First-principles data

Calculations on a (110) slab of Ta5W4 (No. 139) (6.8 Å film) with PBEsol yield a work function of 4.8 eV.

With HSE06, we obtain for a (111) slab of sodium (No. 229) (19.3 Å film) a work function of 2.6 eV. In the lab, Na (Im-3m) shows a work function of 2.75 eV.

With r2SCAN, we obtain for a (10-10) slab of Sr6PtBi2 (No. 189) (15.2 Å film) a work function of 2.4 eV.

Calculations on a (110) slab of Sc6Se5 (No. 12) (10.8 Å film) with MVS yield a work function of 3.0 eV.

With PBEsol, we obtain for a (110) slab of fluorite protactinium dioxide (9.5 Å film) a work function of 2.1 eV.

Calculations on a (110) slab of Ru4PdSi5 (No. 123) (4.1 Å film) with r2SCAN+SOC yield a work function of 4.8 eV.

Calculations on a (110) slab of Ir3PtGa4 (No. 123) (8.2 Å film) with PBEsol yield a work function of 5.1 eV.

With PBEsol, we obtain for the (0001) surface of Ni2AgIn2 (P-3m1) (10.4 Å film) a work function of 4.3 eV.

With PBEsol, we obtain for a (11-20) slab of CaPtAl2 (No. 160) (4.3 Å film) a work function of 2.9 eV.

Calculations on a sheet of tantalum triselenide (No. 11) (1 layer) with mBEEF yield a work function of 5.4 eV.

With HSE12s, we obtain for a (100) slab of YZn2Ga2 (No. 129) (8.1 Å film) a work function of 4.2 eV.

Calculations on a (11-20) slab of HfAuIn (No. 187) (7.0 Å film) with PBEsol yield a work function of 4.4 eV.

With LDA, we obtain for a (11-20) slab of Ag3Al4 (No. 166) (7.4 Å film) a work function of 4.3 eV.

Calculations on the (100) surface of WMo2Al8 (C2/m) (4.5 Å film) with r2SCAN+SOC yield a work function of 4.1 eV.

Calculations on a (110) slab of Pd5Zn4Al (No. 123) (8.8 Å film) with r2SCAN+SOC yield a work function of 4.7 eV.

With r2SCAN, we obtain for a (100) slab of Fe6Ga2Al (No. 12) (5.9 Å film) a work function of 3.7 eV.

With PBEsol, we obtain for Ge-site Ga in a sheet of Ge2PtSe2Te2 (1 in 10) (remark: doubtful) a work function of 5.4 eV.

With HSE06, we obtain for a (110) slab of Sc5Ni4Zn (No. 123) (4.5 Å film) a work function of 3.3 eV.

With r2SCAN, we obtain for a (110) slab of Pd4Cu5 (No. 139) (22.6 Å film) a work function of 4.8 eV.

With PBEsol, we obtain for a (100) slab of Ti2PtSi2 (No. 127) (6.2 Å film) a work function of 4.0 eV.

Calculations on the (100) surface of ZrIrSi (Pnma) (13.0 Å film) with r2SCAN yield a work function of 4.8 eV.

With PBEsol, we obtain for a (001) slab of Ti2NbAl9 (No. 71) (5.7 Å film) a work function of 4.4 eV.

With HSE06, we obtain for a (001) slab of Mg5TiIr6 (No. 71) (13.0 Å film) a work function of 4.1 eV.

With optPBE-vdW, we obtain for a (11-20) slab of WC-type ruthenium monoboride (8.5 Å film) a work function of 4.6 eV.

With HISS, we obtain for a (110) slab of Pt2Ni3Al5 (No. 123) (8.3 Å film) a work function of 5.0 eV.

With mBEEF, we obtain for a (110) slab of Y2ZnAl (No. 225) (5.0 Å film) a work function of 3.4 eV.

Calculations on the (111) surface of Y6Al2C (Fm-3m) (16.6 Å film) with r2SCAN+SOC yield a work function of 3.6 eV.

With LDA, we obtain for a (010) slab of Ti5In (No. 38) (7.3 Å film) a work function of 3.5 eV.

With PBEsol, we obtain for a (010) film of Ni3AsS (about 13 Å thick (on the ordered crystal's own axes)) a work function of 4.8 eV.

With LDA, we obtain for the (100) surface of Ti2RuSi2 (P4/mbm) (12.3 Å film) a work function of 4.5 eV.

Calculations on a (101) slab of TaNb2O6 (No. 136) (8.6 Å film) with r2SCAN yield a work function of 4.3 eV.

With HSE06, we obtain for the (010) surface of Ca7Pd2Au2 (Imm2) (7.6 Å film) a work function of 3.0 eV.